Simulation summary

When Fe2Si in P-3m1, No. 164 (+2.25% shear strain between [0001] and [11-20]) is calculated with DFT (PBEsol) (remark: without LO-TO splitting), the highest Γ-point phonon frequency is 379 cm⁻¹.

When C15 TiCo2 in Fd-3m (+3% biaxial strain in the (110) plane, other dimensions held) is calculated with DFT (PBEsol) (remark: without LO-TO splitting), the highest Γ-point phonon frequency is 348 cm⁻¹.

When NaLuPo2 in R-3m is calculated with DFT (PBEsol) (remark: without LO-TO splitting), the highest Γ-point phonon frequency is 148 cm⁻¹.

We ran HSE06 hybrid DFT on CaScGa in P4/nmm (remark: without LO-TO splitting) and found that its highest Γ-point phonon frequency is 235 cm⁻¹.

In the lab, BAs (zinc blende, F-43m) at ambient pressure shows a highest zone-centre phonon of 698 cm⁻¹ (single crystal, 294 K, Raman spectroscopy). When cubic BAs in F-43m, No. 216 (at 12 GPa) is calculated with AM05 (remark: without LO-TO splitting), the highest Γ-point phonon frequency is 747 cm⁻¹.

When OsNbP in F-43m, No. 216 is calculated with DFT (PBEsol) (remark: without LO-TO splitting), the highest Γ-point phonon frequency is 263 cm⁻¹.

When MoW2Ta in Immm, No. 71 is calculated with DFT (PBEsol) (remark: without LO-TO splitting), the highest Γ-point phonon frequency is 252 cm⁻¹.

We ran r2SCAN meta-GGA on PdFe7 in R-3m, No. 166 (remark: without LO-TO splitting) and found that its highest Γ-point phonon frequency is 288 cm⁻¹.